First-principles data

ordered Ge0.6Si0.4 in I-4m2, No. 119, neutral missing Ge atom (site 3 of 4), 30-atom cell | HSE06 | theoretical widest gap near the Fermi level 0.221 eV | theoretical gap between filled and empty levels 0.000 eV [lab value: Ge0.6Si0.4 (alloy, amorphous): optical gap = 1.53 eV (film, hydrogenated (about 10 at.% H), E04 gap (absorption 10^4 cm-1), photothermal deflection spectroscopy)]
Ba3Sc2WO9 in P-3m1, neutral H interstitial, 30-atom cell | HSE06 (remark: doubtful: the k-mesh, or the interpolation on it, may be too coarse) | theoretical widest gap near the Fermi level 3.655 eV
Ti2Sn3S4Se6 in P1, No. 1 | BEEF-vdW | theoretical widest gap near the Fermi level 0.441 eV | theoretical gap between filled and empty levels 0.441 eV
Pb6S2Se3Te in P3m1, No. 156, neutral Se antisite on the S site (site 1 of 2), 36-atom cell | HSE06 | theoretical widest gap near the Fermi level 0.851 eV | theoretical gap between filled and empty levels 0.851 eV
cadmium zinc oxide (CdZn2O3) in I-4m2, No. 119, Fe-for-Zn substitution, 1 in 10 | r2SCAN+rVV10 (remark: doubtful: the moment doesn't fit the electron count, so bands are partly filled on this k-mesh) | theoretical widest gap near the Fermi level 0.446 eV | theoretical gap between filled and empty levels 0.000 eV
lead cadmium sulfide (Pb2CdS3) in P-3m1, No. 164, Se-for-S substitution (next to 3 Cd and 3 Pb), 1 in 27 | MS0 | theoretical widest gap near the Fermi level 0.960 eV | theoretical gap between filled and empty levels 0.960 eV
ordered PbS0.5Se0.25Te0.25 in C2, No. 5, neutral Te antisite on the Pb site (next to 3 S, 1 Se and 2 Te), 32-atom cell | HSE06 | theoretical widest gap near the Fermi level 0.710 eV | theoretical gap between filled and empty levels 0.710 eV
alpha-PbO2-type germanium dioxide, Li-for-Ge substitution, 1 in 8 | DD-r2SCANH | theoretical widest gap near the Fermi level 2.127 eV | theoretical gap between filled and empty levels 0.824 eV | net spin moment of the cell 3 μB | largest spin moment on one atom 0.756 μB [lab value: undoped GeO2 (rutile, P42/mnm): band gap = 4.68 eV (10 K, optical absorption)]
HfTi2SiO8 in Cmm2, No. 35, Bi-for-Ti substitution (site 2 of 2), 1 in 4 | optB88-vdW (remark: doubtful) | theoretical widest gap near the Fermi level 0.477 eV
Ag2GeSeTe2 in Cm, No. 8, Br-for-Te substitution, 1 in 12 | HSE06 | theoretical widest gap near the Fermi level 0.306 eV | theoretical gap between filled and empty levels 0.000 eV
ordered Mg0.25Cd0.25Zn0.5O in Pm, No. 6 | TPSS | theoretical widest gap near the Fermi level 0.987 eV | theoretical gap between filled and empty levels 0.987 eV
tin platinum sulfide (Sn3Pt2S10) in P-3m1, No. 164, neutral Sn antisite on the Pt site, 45-atom cell | HSE06+D3(BJ) | theoretical widest gap near the Fermi level 1.381 eV | theoretical gap between filled and empty levels 1.381 eV
Sn5PbSiO8 in P1, No. 1, close pair | LC-ωPBE | theoretical widest gap near the Fermi level 7.162 eV | theoretical gap between filled and empty levels 7.162 eV
In4Ga3P6As in Cm, No. 8 | HSE06 | theoretical widest gap near the Fermi level 1.080 eV | theoretical gap between filled and empty levels 1.080 eV
ordered W0.25Mo0.75S1.5Te0.5 in P3m1, No. 156 | rVV10 | theoretical widest gap near the Fermi level 0.279 eV | theoretical gap between filled and empty levels 0.279 eV
fergusonite yttrium orthovanadate, Pb-for-vanadium substitution, 1 in 4 | r2SCAN | theoretical widest gap near the Fermi level 2.855 eV | theoretical gap between filled and empty levels 0.000 eV [lab value: undoped YVO4 (I41/amd): band gap = 3.5 eV]
Ba4SbBr5 in C2/m, No. 12, Cl-for-Br substitution (3-fold site), 1 in 15 | RS-DDH | theoretical widest gap near the Fermi level 3.057 eV | theoretical gap between filled and empty levels 3.057 eV
SnGe2SiSe8 in P-4, As substituting for Se (next to 1 Ge and 1 Si), 1 in 16 | PBEsol (remark: doubtful) | theoretical widest gap near the Fermi level 0.559 eV
teepleite (Na2H4BO4Cl), Se-for-Cl substitution, 1 in 4 | HSE06 | theoretical widest gap near the Fermi level 4.395 eV | theoretical gap between filled and empty levels 0.925 eV | net spin moment of the cell 1 μB | largest spin moment on one atom 0.518 μB
rubidium magnesium gold telluride (RbMgAuTe2) in C2/m, No. 12, neutral missing Mg atom, 30-atom cell | DD-RSH-CAM (remark: doubtful) | theoretical widest gap near the Fermi level 2.027 eV
hafnium vanadium tungsten oxide (HfV2WO10) in P4, No. 75, neutral missing O atom (next to 1 V), 28-atom cell | HSE06 (remark: doubtful) | theoretical widest gap near the Fermi level 2.075 eV
cubic scandium oxide in Ia-3, No. 206 | DD-RSH-CAM | theoretical widest gap near the Fermi level 7.397 eV | theoretical gap between filled and empty levels 7.397 eV [lab value: band gap = 6.0 eV (cubic)]
ordered HfSn0.5Ge0.5O4 in Pmmm, No. 47, N-for-O substitution (next to 1 Hf and 2 Sn), 1 in 24 | HSEsol | theoretical widest gap near the Fermi level 2.655 eV | theoretical gap between filled and empty levels 2.655 eV | net spin moment of the cell 1 μB | largest spin moment on one atom 0.747 μB
TiPtS3Se in Cm, neutral S vacancy (site 1 of 3), 36-atom cell | vdW-DF2 | theoretical widest gap near the Fermi level 0.297 eV | theoretical gap between filled and empty levels 0.297 eV
chalcopyrite copper aluminum disulfide, Ni-for-Al substitution, 1 in 8 | DD-RSH-CAM (remark: doubtful: the run may have ended in a false, metastable or unconverged electronic or spin state) | theoretical widest gap near the Fermi level 2.056 eV | theoretical gap between filled and empty levels 0.000 eV | net spin moment of the cell 1.001 μB | largest spin moment on one atom 1.743 μB [lab value: undoped CuAlS2 (I-42d): band gap = 3.35 eV]
ordered ZnS0.375Se0.5Te0.125 in Pm, No. 6, Br-for-S substitution (site 1 of 3), 1 in 6 | HSE06 | theoretical widest gap near the Fermi level 1.815 eV | theoretical gap between filled and empty levels 0.000 eV
γ-gallium selenide | r2SCAN | theoretical widest gap near the Fermi level 1.457 eV | theoretical gap between filled and empty levels 1.457 eV [lab value: band gap = 2.0 eV]
Li3CuCl4 in R3m, neutral Li vacancy (site 3 of 3), 32-atom cell | HSE06 (remark: doubtful: a hybrid seldom loses a moment, so this one has probably kept a false state from its start) | theoretical widest gap near the Fermi level 4.178 eV | theoretical gap between filled and empty levels 0.000 eV | net spin moment of the cell 0.000 μB | largest spin moment on one atom 0.000 μB
ordered CdSe0.75Te0.25 in P-4m2, No. 115, Cl-for-Se substitution (site 2 of 2), 1 in 12 | HSE06 | theoretical widest gap near the Fermi level 1.123 eV | theoretical gap between filled and empty levels 0.000 eV
stannite-type Cu2HgGeS4 | HSE06 | theoretical widest gap near the Fermi level 1.178 eV | theoretical gap between filled and empty levels 1.178 eV [lab value: Cu2HgGeS4 (high-temperature orthorhombic, Pmn21): band gap = 1.6 eV]
potassium cadmium chloride (K2CdCl4) in C2/m, No. 12 | GLLB-SC | theoretical widest gap near the Fermi level 6.277 eV | theoretical gap between filled and empty levels 6.277 eV
2H-molybdenum disulfide in P6_3/mmc, No. 194, Na-for-Mo substitution, 1 in 18 | vdW-DF2 (remark: doubtful: the moment doesn't fit the electron count, so bands are partly filled on this k-mesh) | theoretical widest gap near the Fermi level 0.289 eV | theoretical gap between filled and empty levels 0.000 eV